Simulation summary

HfTaAg (space group P4/nmm) was studied in GAM, where its volume equals 19.5 Å³ per atom. rhombohedral Hf$_{3}$Zr$_{3}$AuSn (space group R3, #146) was studied in DFT-r2SCAN, where its ρ equals 11.03 g/cm³, its average nearest-neighbor distance ⟨d$_{NN}$⟩ equals 2.806 Å, its lattice parameter a equals 7.824 Å, its c-axis length equals 9.583 Å, its average distance from Zr to its 14 nearest neighbors equals 3.217 Å and its average distance from Hf to its 14 nearest neighbors equals 3.213 Å. Within DFT-r2SCAN, Ag2ZnI4 (space group P-42m) is found to have a CBM effective mass of 0.26 m₀. Within DFT-r2SCAN, trigonal Sn$_{6}$SiC (space group P3m1, #156) (ε$_{biax}$ = +0.75% in the (0001) plane) is found to have a lattice parameter a of 4.312 Å, a c-axis length of 14.23 Å, a ρ of 5.451 g/cm³, an average nearest-neighbor distance ⟨d$_{NN}$⟩ of 2.531 Å, a shortest C nearest-neighbour distance of 2.188 Å and a longest center-to-vertex distance in the C coordination polyhedron of 2.188 Å. LaRhP (space group I41md) (-0.8% uniaxial strain along [110]) was studied in DFT-r2SCAN, where its lowest q = 0 optical phonon frequency ν$_{opt}$ (minus sign if imaginary) equals 83.72 cm-1. tetragonal Ta$_{2}$RhPd (space group P4/mmm, #123) was studied in DFT-HSE06, where its average DOS within approximately ±0.2 eV of the Fermi level equals 0.590 states/eV per atom, its average electron speed at the Fermi level equals 6.389 10⁵ m/s, its Voigt–Reuss–Hill shear modulus equals 87.62 GPa, its VRH-averaged elastic modulus E equals 234.1 GPa, its elastic constant C$_{11}$ equals 412.5 GPa and its elastic constant C$_{12}$ equals 152.1 GPa. monoclinic Zn$_{5}$Se$_{3}$STe (space group Cm, #8) (ε$_{biax}$ = +1% in the (001) plane) was studied in evGW0@r2SCAN, where its computed band gap equals 2.45 eV. rhombohedral CdMg$_{3}$S$_{4}$ (space group R-3m, #166) was studied in DFT-PBEsol, where its lowest q = 0 optical phonon frequency ν$_{opt}$ (minus sign if imaginary) equals 82.57 cm-1, its average ε$_{∞}$ equals 6.271, its isotropically averaged refractive index n(λ → ∞) equals 2.504 and its birefringence (n$_{e}$ − n$_{o}$) equals -0.007. Within WC, cubic LiTaOsSi (space group F-43m, #216) is found to have a formation enthalpy of -0.46 eV/atom. Within DFT (LDA), tetragonal NbCoRuSi$_{2}$ (space group I-4m2, #119) (lattice parameters set to NbCoNiSi$_{2}$ values) is found to have an average DOS within approximately ±0.2 eV of the Fermi level of 0.657 states/eV per atom. Within DFT-PBEsol, tetragonal WTa$_{2}$Pt (space group P4/mmm, #123) is found to have an elastic constant C$_{13}$ of 238.2 GPa, an elastic constant C$_{33}$ of 335.5 GPa, an elastic constant C$_{44}$ of 112.4 GPa, a Poisson's ratio (Voigt–Reuss–Hill average) of 0.353, a polycrystalline longitudinal elastic wave velocity v$_{l}$ of 4.509 km s⁻¹ and a polycrystalline shear wave velocity of 2.147 km s⁻¹. Within r2SCAN+D3(BJ)-ATM, BaHfSiO5 (space group C2/c) is found to have a computed minimum direct band gap of 5.023 eV. Within vdW-DF-cx, PdB (space group Cmcm) is found to have a volume of 10.3 Å³ per atom. Within MS1, cubic Na$_{2}$TaBiO$_{6}$ (space group Fm-3m, #225) (remark: doubtful) is found to have a directional harmonic mean hole mass ⟨1/m$_{h}$*⟩⁻¹ of 1.568 m₀. Within Stillinger-Weber (force field), triclinic Cd$_{4}$Zn$_{2}$Se$_{2}$Te$_{3}$S (space group P1, #1) (remark: without LO-TO splitting) is found to have a highest Γ-point phonon frequency of 397 cm-1. Within r2SCAN+rVV10, Hf3Ru2Cu (space group P4/mmm) is found to have a volume of 16.7 Å³ per atom. BaPdZn3 (space group I4mm) was studied in r2SCAN-L, where its volume equals 21.9 Å³ per atom. Within DFT-PBEsol, monoclinic BaGa$_{2}$O$_{4}$ (space group P2$_{1}$, #4) is found to have a polycrystalline shear wave velocity of 2.539 km s⁻¹ and an elastic Debye temperature θ$_{D}$ of 338.4 K. orthorhombic Ti$_{6}$Mn$_{3}$Tl$_{2}$In (space group Cmmm, #65) was studied in DFT-r2SCAN, where its computed band gap equals 0.00 eV. tetragonal BaAl$_{4}$Ge$_{2}$Si (space group P4/mmm, #123) was studied in DFT-r2SCAN, where its average DOS within approximately ±0.2 eV of the Fermi level equals 0.350 states/eV per atom. tetragonal AlN (space group P4$_{2}$/mnm, #136) (-1.5% uniaxial strain parallel to [110]) was studied in SCAN, where its computed band gap equals 4.54 eV. Experimentally, unstrained AlN (2H, P63mc) has a band gap of 6.2 eV (300 K). HfO2 (space group P42/nmc) was studied in DFT-r2SCAN (remark: without LO-TO splitting), where its highest Γ-point phonon frequency equals 688 cm-1. As measured, HfO2 (P21/c) has a highest zone-centre phonon of 773 cm⁻¹ (Raman scattering). Within DFT-r2SCAN, Rb2K3AgO2Te (space group Pmm2) (+3% biaxial strain in the (100) plane, other dimensions held) (remark: without LO-TO splitting) is found to have a highest Γ-point phonon frequency of 504 cm-1. Within r2SCAN+D4, Rb2LaAgI6 (space group P-3m1) is found to have a directional harmonic mean hole mass ⟨1/m$_{h}$*⟩⁻¹ of 1.148 m₀.